First-principles data

scheelite-type yttrium vanadate | GGA-PBE | density 4.668 g cm⁻³ | average nearest-neighbor distance 1.843 Å | a-axis lattice constant 5.066 Å | c-axis lattice parameter 11.30 Å | average distance from Y to its 8 nearest neighbors 2.385 Å; vs measured: a = 5.04, c = 11.24 Å (powder, X-ray diffraction); YVO4 (I41/amd): density = 4.22 g/cm³ (298 K)